Computed values

| crystal | space group | system | functional | remark | highest zone-center phonon frequency [cm⁻¹] | experimental value |
|---|---|---|---|---|---|---|
| SnSiGe<sub>2</sub> | I-42d, #122 | - | DFT (PBE) | without LO-TO splitting | 375 | - |
| NbP (niobium phosphide) | I4<sub>1</sub>md, #109 | (100) biaxial strain, ε = -3% | DFT (PBE) | without LO-TO splitting | 400 | unstrained NbP (I41md): highest zone-centre phonon 391 cm⁻¹ (single crystal, Raman at room temperature) |
| Mo<sub>3</sub>CrN<sub>4</sub> | P-3m1, #164 | - | DFT (PBEsol) | without LO-TO splitting | 643 | - |
| rock-salt BaSe | Fm-3m | - | DFT (r2SCAN) | without LO-TO splitting | 107 | highest zone-centre phonon 100 cm⁻¹ (infrared reflection TO mode) |
| GeO2 | I41/amd | - | DFT (PBE) | without LO-TO splitting | 778 | GeO2 (rutile-type, P42/mnm): highest zone-centre phonon 873 cm⁻¹ (300 K, micro-Raman spectroscopy) |
| Zn<sub>2</sub>SeTe | P3m1, #156 | - | PBEsol+U | without LO-TO splitting | 213 | - |
| Hf2ZrTiO8 | Cmmm | +2.4% biaxial strain in the (010) plane | DFT (PBEsol) | without LO-TO splitting | 766 | - |
| Sc<sub>2</sub>YAlO<sub>6</sub> | P-6m2, #187 | - | SevenNet-l3i5+D3(BJ) (machine-learned potential) | without LO-TO splitting | 801 | - |
| Ga<sub>4</sub>Sb<sub>3</sub>P | P-43m, #215 | - | PET-OMAD-S (machine-learned potential) | without LO-TO splitting | 306 | - |
| Ag<sub>3</sub>Zn | Pm-3m, #221 | - | PET-OMat-S (machine-learned potential) | without LO-TO splitting | 160 | - |
| HfSi<sub>2</sub>C<sub>3</sub> | P3m1, #156 | - | MACE-MPA-0 (machine-learned potential) | without LO-TO splitting | 765 | - |
| hcp iron | P6<sub>3</sub>/mmc, #194 | - | MEAM (force field) | without LO-TO splitting | 257 | - |